Simulation summary

Experiment gives BaMn2Sb2 (I4/mmm) a band gap of 0.41 eV (tetragonal ThCr2Si2-type, four-probe electrical resistivity). Calculations on tetragonal BaMn2Sb2 (I4/mmm) with r²SCAN (remark: not the ground state) yield a calculated band gap of 0.0 eV.
Calculations on VPBr (P3m1) with LDA yield a calculated band gap of 0.0 eV.
With LDA, we obtain for monoclinic ordered InSe0.5S0.5 (Cm) a calculated band gap of 1.0 eV.
With PBE, we obtain for CdHg3Te4 (P-43m) a calculated band gap of 0.0 eV.
Experiment gives Nb2O5 (phase not stated) a band gap of 3.4 eV (n-type). With HSE06@PBE, we obtain for orthorhombic Nb2O5 (Pbam) a calculated band gap of 4.4 eV.
Calculations on a 2D sheet of rhombohedral Sb2Se2Te (R-3m) (3-layer stack) with HSE03 yield a calculated band gap of 0.5 eV.
With PBEsol, we obtain for SnPb2GeSi8 (Cm) a calculated band gap of 0.0 eV.
With HSE06@PBE, we obtain for orthorhombic ordered SnS0.5Se0.5 (Amm2) (remark: doubtful: the k-points may have missed a band edge, or a crossing of bands) a calculated band gap of 0.6 eV.
When bulk LiCl (NaCl structure, Fm-3m) is measured, the band gap is 9.4 eV. With HSE06, we obtain for the (110) face of rock-salt LiCl (Fm-3m) (slab thickness = 5.4 Å) a calculated band gap of 5.7 eV.
Calculations on monoclinic PdPt7Ge4Si4 (Cm) with PBEsol yield a calculated band gap of 0.0 eV.
In experiments on BiTeCl (P63mc), the band gap is 0.77 eV (an absorption edge that doping may raise slightly, at 5 K, by infrared transmission, on thin flakes). Calculations on hexagonal BiTeCl (P63mc) with HSE06@PBE yield a calculated band gap of 1.7 eV.
Calculations on the (110) face of tetragonal ordered PbS0.25Se0.75 (P4/mmm) (slab thickness = 15.1 Å) with PBEsol yield a calculated band gap of 0.6 eV.
Experiment gives MoSSe (P3m1) an optical gap of 1.78 eV (film, 1 layer, 0 K, photoluminescence of the neutral exciton). Calculations on a 2D sheet of trigonal MoSSe (P-3m1) (3-layer stack) with PBE0@PBE yield a calculated band gap of 1.9 eV.
Calculations on a (100) film of GaAlO3 (about 12 Å thick (on the ordered crystal's own axes), with In for the outermost Al) with HSE06@PBE yield a calculated band gap of 3.8 eV.
Calculations on rhombohedral BeNi (R-3m) with PBEsol yield a calculated band gap of 0.0 eV.
Calculations on a slab cut parallel to the (110) plane of InP (roughly 8 Å in thickness, outermost P sites occupied by Bi) with PBEsol (remark: doubtful: the gap is so narrow that the bands may be crossed or inverted) yield a calculated band gap of 0.1 eV.
Calculations on a slab cut parallel to the (0001) plane of Pb3Sn (roughly 11 Å in thickness, outermost Pb sites occupied by In) with PBEsol yield a calculated band gap of 0.0 eV.
Calculations on the (100) face of tetragonal SrAgNiAs2 (I-4m2) (slab thickness = 6.4 Å) with r²SCAN yield a calculated band gap of 0.0 eV.
As measured, MgO2 (Pa-3) has an optical gap of 4.41 eV (nanostructure, UV-Vis absorption). With HSE06@PBE, we obtain for the (11-20) surface of MgO2 (R-3m) (4.8 Å film) a calculated band gap of 3.7 eV.
Calculations on NaLiCl2 (P4/mmm) with LDA yield a calculated band gap of 5.7 eV.
Experiment gives bulk Si3N4 (amorphous) a band gap of 5.0 eV (stoichiometric). Calculations on the (0001) face of beta-Si3N4 (slab thickness = 4.4 Å) with PBEsol yield a calculated band gap of 1.3 eV.
Calculations on tetragonal Ba2SrSnHf4O12 (I4/mmm) with HSE06@PBE yield a calculated band gap of 4.7 eV.
Calculations on In4AlP2As3 (Cm) with PBEsol yield a calculated band gap of 0.3 eV.
With HSE06@PBE, we obtain for a 2D sheet of GeSb2Te4 a calculated band gap of 1.1 eV.